Simulation summary

Crystal & Space group & System & experiment & Method & Remark & Result \\
\hline
AlNb$_{2}$WC$_{2}$ & P3m1 & - & - & PET-OMat-S (machine-learned potential) & - & second-order elastic constant C$_{44}$ 134.5 GPa; Poisson's ratio from the Hill-averaged bulk and shear moduli 0.266; longitudinal wave velocity of the polycrystalline aggregate 6.353 km s⁻¹; aggregate shear-wave velocity V$_{S}$ 3.585 km s⁻¹; elastic-constant Debye temperature T$_{D}$ 500.9 K \\
Mo$_{4}$WTa & P-3m1 & - & - & PET-OMat-S (machine-learned potential) & - & lowest zone-centre optic mode frequency (negative when imaginary) 145.5 cm-1 \\
zinc germanium nitride & R-3m & - & ZnGeN2 (Pna21): band gap 3.2 eV (powder, diffuse reflectance at room temperature) & HSE06 & - & computed band-gap energy 2.06 eV \\
InScSe$_{3}$ & P2$_{1}$/m & - & - & PET-MAD-S 1.6+D3(BJ) (machine-learned potential) & - & average volume per atom 27.1 Å³/atom \\
Ba$_{2}$NaKBr$_{6}$ & R3 & -1.5% biaxial strain in the (0001) plane & - & PBEsol & - & strain energy E$_{s}$ 1.123 meV atom⁻¹; mean biaxial stress (tension positive) -0.309 GPa \\
PtBa$_{2}$Se & P4/mmm & - & - & PBEsol & - & lowest zone-centre optic mode frequency (negative when imaginary) 39.21 cm-1 \\
B2Si3GeP2 & C2 & - & - & HSE06 & - & maximum phonon frequency at Γ (simulation cell) 775.7 cm-1; BSi$_{2}$P–BGe$_{2}$P mixing energy (I-42d endmembers as reference) 1.680 meV atom⁻¹ \\
AlB$_{3}$As$_{2}$P$_{2}$ & Fmm2 & - & - & HISS & - & average electron effective mass 0.31 mₑ \\
Bi$_{2}$Ca$_{2}$Sr$_{2}$S & I4/mmm & - & - & MN12-SX & - & computed minimum vertical band gap 1.746 eV \\
Ru$_{2}$LaSiAs & I4mm & -1% biaxial strain in the (001) plane & - & HSE06 & - & average DOS within approximately ±0.2 eV of the Fermi level 0.343 states/eV per atom \\
PtNiBr$_{6}$ & R-3 & - & - & PBEsol+DMFT & not the ground state & computed band-gap energy 1.35 eV \\
SnCdLi$_{2}$Br$_{6}$ & R3 & - & - & r2SCAN & - & lowest zone-centre optic mode frequency (negative when imaginary) 50.82 cm-1; average electronic part of the relative permittivity 4.246; directionally averaged long-wavelength refractive index 2.061 \\
BaHSCl & P6$_{3}$mc & - & - & r2SCAN & - & total (electronic + ionic) dielectric constant 7.7 \\
Ga$_{6}$Se$_{5}$S & Cm & - & - & HSE06+D3(BJ) & - & K$_{0}$ 38 GPa \\
CaCdSn2P4 & I-4 & - & - & r2SCAN & - & computed band-gap energy 1.12 eV \\
Pd$_{3}$CaB & P4mm & - & - & r²SCAN+SOC & - & average volume per atom 15.6 Å³/atom \\
SnTiSr$_{4}$O$_{8}$ & C2/m & - & - & PBEsol & - & total (electronic + ionic) dielectric constant 26.7 \\
GaB2As3 & P3m1 & - & - & HISS & - & computed minimum vertical band gap 1.632 eV \\
NiZn$_{5}$O$_{6}$ & C2/m & +3% shear strain between [100] and [010] & - & AM05 & - & net magnetic moment μ 0.17 μ_B/atom \\
SnZnMg & F-43m & - & - & r²SCAN+SOC & - & computed band-gap energy 0.00 eV \\
AlHfSi & Fdd2 & - & - & PET-OMAD-S (machine-learned potential) & - & E$_{form}$ -0.42 eV/atom \\
Ti$_{2}$Zr$_{3}$TaN$_{6}$ & P-3m1 & - & - & LDA & - & average DOS within approximately ±0.4 eV of the Fermi level 0.392 states/eV per atom \\
Ca$_{3}$AsF$_{3}$ & P2$_{1}$/m & - & - & HSE06 & - & lowest zone-centre optic mode frequency (negative when imaginary) -108.6 cm-1 \\
PbSnCl$_{4}$ & P-1 & - & - & PBEsol & - & longitudinal wave velocity of the polycrystalline aggregate 2.706 km s⁻¹; aggregate shear-wave velocity V$_{S}$ 1.374 km s⁻¹; elastic-constant Debye temperature T$_{D}$ 150.3 K \\